thortveitite-type In₂Si₂O₇, uniaxial strain ∥ [001]: +2%
functional: vdW-DF-cx
remark: without LO-TO splitting
highest zone-center phonon frequency: 1075 cm⁻¹
experiment: unstrained In2Si2O7 (C2/m): highest zone-centre phonon = 1175 cm⁻¹ (infrared spectroscopy)